Computed values

Crystal & Space group & Case & Method & Remark & Result & experiment \\
\hline
InGaAlSb3 & Imm2 & +1% biaxial strain in the (100) plane & PET-OMat-S (machine-learned potential) & - & volume per atom 32.6 A^3/atom & - \\
tetragonal W$_{2}$Si$_{3}$C$_{5}$ & I-4m2, No. 119 & - & PET-OMAD-S (machine-learned potential) & - & minimum optical phonon frequency ω$_{min}$ at the Γ point (imaginary modes negative) 68.35 cm-1 & - \\
L12 TiPd3 & Pm-3m & - & RPBE & - & volume per atom 15.5 A^3/atom & volume 13.94 Å³/atom (diffraction) \\
layered LiNbO$_{2}$ & - & at 1.5 GPa & PBE+SOC & - & directionally averaged hole effective mass (harmonic mean) 0.682 m_e & - \\
rhombohedral SbWAs$_{3}$ & R-3c, No. 167 & - & TPSS & - & density of states within about 0.2 eV of the Fermi energy 0.480 states/eV per atom & - \\
trigonal lead zirconium titanium sulfide Pb$_{3}$ZrTi$_{2}$S$_{9}$ & P-3m1, No. 164 & - & DFT-PBE & - & volume per atom 23.7 A^3/atom & - \\
rhombohedral ordered Sc$_{0.6}$In$_{0.4}$N & R-3m, No. 166 & at 8 GPa & DFT-PBEsol & - & volume per atom 11.3 A^3/atom & - \\
rhombohedral La-Ir compound LaIr$_{3}$ & R-3m, No. 166 & - & DFT (LDA) & - & density of states within about 0.4 eV of the Fermi energy 0.883 states/eV per atom & - \\
tetragonal ordered Hf$_{0.5}$Ti$_{0.5}$O$_{2}$ & P-4m2, No. 115 & at 12 GPa & DFT (LDA) & doubtful & m$_{e}$* 0.89 m_e & - \\
monoclinic Pb$_{2}$BiAsS$_{6}$ & C2/m, No. 12 & - & DFT-PBE & - & density of states within about 0.2 eV of the Fermi energy 0.568 states/eV per atom & - \\
ThTi2O6 & C2/c & +1% uniaxial strain along [010] & r2SCAN+rVV10 & - & m$_{e}$* 3.11 m_e & - \\
rhombohedral scandium oxide Sc$_{2}$O$_{3}$ & R3m, No. 160 & +1% uniaxial strain along [1-100] & PET-OMat-S+D3(BJ) (machine-learned potential) & - & E(ε) − E(0) 0.531 meV/atom; uniaxial stress σ (positive in tension) 1.363 GPa & - \\
orthorhombic Ga$_{4}$AsBi$_{3}$ & Amm2, No. 38 & on the lattice of Ga4AsSb3 & DFT-PBE & - & minimum optical phonon frequency ω$_{min}$ at the Γ point (imaginary modes negative) 11.67 cm-1 & - \\
Lu3NiGa5 & P-62m & - & DFT-PBEsol & - & density of states within about 0.2 eV of the Fermi energy 0.273 states/eV per atom & - \\
rhombohedral tin lead selenide SnPbSe$_{2}$ & R-3m, No. 166 & -3.6% biaxial strain in the (10-10) plane & DFT-PBEsol & - & length of lattice vector a 4.337 Å; cell length c 20.14 Å; calculated density 7.634 g/cm³; average nearest-neighbor distance ⟨d$_{NN}$⟩ 2.949 Å; shortest center-to-vertex distance in the Sn coordination polyhedron 2.932 Å; distance from tin to the furthest atom in its first coordination sphere 2.976 Å & - \\
tetragonal lutetium tantalum oxide LuTaO$_{4}$ & I4$_{1}$/amd, No. 141 & - & r2SCAN+rVV10 & doubtful: it includes the strain energy of another functional's geometry & heat of formation -3.50 eV/atom & - \\
rhombohedral sodium tantalum nitride NaTaN$_{2}$ & R-3m, No. 166 & +3% biaxial strain in the (0001) plane & DFT-PBEsol & - & volume per atom 12.4 A^3/atom & - \\
hexagonal ZnSiN$_{2}$ & P-6m2, No. 187 & - & PBE+D3(BJ) & - & length of lattice vector a 3.170 Å; cell length c 5.417 Å; calculated density 4.279 g/cm³; average nearest-neighbor distance ⟨d$_{NN}$⟩ 1.830 Å & - \\
MoReS4 & P-6m2 & at 2 GPa & rev-vdW-DF2 & - & volume per atom 16.9 A^3/atom & - \\
cubic ordered GaAs$_{0.75}$P$_{0.25}$ & P-43m, No. 215 & - & GFN1-xTB (tight binding) & - & volume per atom 23.6 A^3/atom & - \\
TiTa2Co9 & P4/mmm & - & DFT-PBEsol & - & volume per atom 11.3 A^3/atom & - \\
MgI2O6 & P21 & +6.75% shear strain between [010] and [001] & DFT-PBE & - & E(ε) − E(0) 5.479 meV/atom; shear stress τ 1.634 GPa & - \\
In5P4Sb & I-4m2 & - & revPBE+D3(BJ) & - & calculated band gap 0.27 eV & - \\
cubic perovskite PbTiO$_{3}$ & - & - & PET-OMat-S+D3(BJ) (machine-learned potential) & - & minimum optical phonon frequency ω$_{min}$ at the Γ point (imaginary modes negative) -167.7 cm-1 & - \\
orthorhombic indium aluminum nitride InAl$_{2}$N$_{3}$ & Cmc2$_{1}$, No. 36 & - & HSE06@PBE & - & calculated band gap 2.66 eV & - \\
tetragonal BaSn$_{2}$PAs & P4mm, No. 99 & on the lattice of BaZn2PAs & DFT-r2SCAN & - & density of states within about 0.2 eV of the Fermi energy 0.755 states/eV per atom & - \\
monoclinic Hf$_{5}$CN$_{4}$ & C2/m, No. 12 & - & PET-MAD-S 1.6 (machine-learned potential) & - & minimum optical phonon frequency ω$_{min}$ at the Γ point (imaginary modes negative) 107.9 cm-1 & - \\
4H-SiC & P63mc & +4.5% biaxial strain in the (0001) plane & DFT (LDA) & - & volume per atom 10.9 A^3/atom & unstrained SiC (R3m): volume 10.35 Å³/atom (diffraction) \\
rhombohedral ordered GeZr$_{0.5}$Ti$_{0.5}$O$_{3}$ & R3m, No. 160 & -2.4% uniaxial strain along [0001] & DFT-PBEsol & - & average strain perpendicular to the loading direction 0.498 % & - \\
LaRhGe3 & I4mm & +2% biaxial strain in the (001) plane & DFT-r2SCAN & - & strain component in the direction normal to (001) -1.752 % & - \\
monoclinic tantalum platinum silicide Ta$_{5}$Pt$_{3}$Si$_{8}$ & Pm, No. 6 & +2.25% biaxial strain in the (001) plane, other dimensions held & DFT-r2SCAN & - & average nearest-neighbor distance ⟨d$_{NN}$⟩ 2.499 Å; shortest center-to-vertex distance in the Si coordination polyhedron 2.367 Å; distance from silicon to the furthest atom in its first coordination sphere 3.149 Å & - \\
monoclinic scandium indium aluminum nitride ScInAl$_{4}$N$_{6}$ & Cm, No. 8 & - & DFT-PBE & doubtful: it includes the strain energy of another functional's geometry & heat of formation -1.18 eV/atom & - \\